compound; space group; case; theory; remark; highest Γ-point phonon frequency [cm^-1]; measured
spinel MgAl₂S₄; -; -; GGA-PBE; without LO-TO splitting; 411; -
MoB₂; P6₃/mmc; -; PET-OMAD-S (machine-learned potential); without LO-TO splitting; 915; -
CrRh₂O₄; Fd-3m; -; MACE-MPA-0 (machine-learned potential); without LO-TO splitting; 485; -
Ga₂S₃; Imm2; -; LDA; without LO-TO splitting; 398; Ga2S3 (Cc): highest zone-centre phonon 407 cm⁻¹ (powder, Raman scattering)
Ba₄Cu₂O₃Se₃; Cm; -; MACE-MPA-0 (machine-learned potential); "doubtful: it relaxed to a cell whose proportions differ from the given one's by over 8%; without LO-TO splitting"; 502; -
Sn2GeSiO8; Pm; -; SevenNet-0+D3(BJ) (machine-learned potential); without LO-TO splitting; 832; -
Au₂Se₃; Fdd2; -; GGA-PBE; without LO-TO splitting; 215; -
LiTaN2; R-3m; -; GGA-PBE; without LO-TO splitting; 749; -
ScTaTi₄; F-43m; -; PET-OMat-S (machine-learned potential); without LO-TO splitting; 286; -
ordered InP₀.₅Sb₀.₅; P3m1; -; PET-OMAD-S (machine-learned potential); without LO-TO splitting; 288; -
B2 NiAl; Pm-3m; -0.8% uniaxial strain along [001]; GGA-PBE; without LO-TO splitting; 291; -
WSi₃O₈; Cmmm; -; GGA-PBE; without LO-TO splitting; 860; -